Simulation summary

tetragonal Zr$_2$Co (#140) by HSE06 => V/N 18 Å^3/atom; vs measured: volume 18.62 Å³/atom (diffraction)
rhombohedral AgYSSe (#160) by r2SCAN => direction-averaged hole mass m$_h$ (harmonic mean) 0.358 m₀
Cu2SiO3 (Imm2) by PBEsol => electronic density of states near the Fermi level (within about 0.2 eV) 0.314 states/eV per atom
epsilon-Ag3Sn (Pmmn), +1.5% uniaxial strain along [010] by r2SCAN => electronic density of states near the Fermi level (within about 0.2 eV) 0.248 states/eV per atom, energy difference ΔE with respect to the unstrained lattice 1.000 meV atom⁻¹, uniaxial stress (tension positive) 0.940 GPa
rhombohedral In$_2$Ga$_2$N$_3$Sb (#160), at 4 GPa by r2SCAN => V/N 17 Å^3/atom
rhombohedral Ga$_7$AlP$_8$ (#160) by r2SCAN => ΔE$_f$ -0.6 eV atom⁻¹
monoclinic MnGe$_2$I$_6$ (#12) by rVV10 (remark: without LO-TO splitting) => highest Γ-point phonon frequency 165 1/cm
L10 VIr (P4/mmm) by PET-OMat-S (machine-learned potential) => ΔE$_f$ -0.5 eV atom⁻¹
triclinic manganese(II) orthovanadate (#2), on the lattice of Zn3V2O8 by MS0 => magnetization M 1.2 μ_B/atom
cubic AuIn$_2$ (#225) by r2SCAN => V/N 24 Å^3/atom; vs measured: volume 22.91 Å³/atom (diffraction)
Na2GeTeO6 (R-3) by TASK => CBM effective mass 0.56 m₀
cubic CaLiZrIn (#216) by BEEF-vdW => lowest optical phonon frequency at Γ (imaginary shown as negative) 95.90 1/cm